Calculated properties

MnZnTe2 (P-3m1); GGA-PBE (remark: not the ground state); formation enthalpy -0.1 eV per atom
FePtB (Fmmm), on the lattice of FeCoB; DFT-LDA; average DOS within approximately ±0.2 eV of the Fermi level 0.886 states/eV per atom; degree of spin polarisation around EF -28.42 %; max. atomic spin moment ms 1.012 Bohr magnetons
InSc2AlO6 (R3), +0.5% biaxial strain in the (0001) plane; GGA-PBEsol; atomic volume 11 Å³/atom
NiV2O6 (P-1), +2% uniaxial strain along [001]; PBEsol0; net magnetization 0.2 μB per atom
Rh5PtB6 (R32), -0.5% biaxial strain in the (0001) plane; GGA-PBEsol; unit cell dimension a 5.896 angstrom; unit-cell parameter c 12.05 angstrom; density 10.63 g/cm3; average nearest-neighbor distance ⟨dNN⟩ 2.087 angstrom; shortest Rh–neighbor distance in the first coordination shell 2.177 angstrom; maximum first-shell Rh–neighbour separation r_max 2.213 angstrom
HfZrMn2Si2 (P-62m); SevenNet-l3i5 (machine-learned potential); Hill shear modulus 52.47 GPa; VRH Young's modulus 137.9 GPa; elastic tensor component C11 190.2 GPa; elastic tensor component C12 82.90 GPa; elastic tensor component C13 107.1 GPa; elastic tensor component C33 142.2 GPa
La2Sb (I4/mmm), +1.6% biaxial strain in the (001) plane; GGA-PBEsol; atomic volume 32 Å³/atom; vs lab value: unstrained La2Sb (I4/mmm): volume 32.32 Å³/atom (diffraction)
Ga3AlPAs3 (Cm), +1.6% biaxial strain in the (010) plane; r²SCAN; maximum first-shell As–neighbour separation r_max 2.500 angstrom; strain perpendicular to the (010) plane -0.784 %
VMo3Ge4Si4 (Imm2), +2.4% biaxial strain in the (001) plane; GGA-PBE; maximum first-shell Si–neighbour separation r_max 2.780 angstrom; strain perpendicular to the (001) plane -0.975 %
TiCoNiSi6 (P3m1), +2% uniaxial strain along [1-100]; DFT-LDA (remark: doubtful: the average over energy may be far from the value at the Fermi level itself, and can even change the other way); average DOS within approximately ±0.2 eV of the Fermi level 0.263 states/eV per atom
Ag3Cu3Sn2 (Pmm2), -2% biaxial strain in the (001) plane; r²SCAN; maximum first-shell Sn–neighbour separation r_max 3.027 angstrom; strain perpendicular to the (001) plane 2.835 %
Mg2TiGeS6 (R3); GGA-PBE (remark: doubtful: the gap is so narrow that the bands may be inverted); hole effective mass (harmonic mean over directions) 0.824 mₑ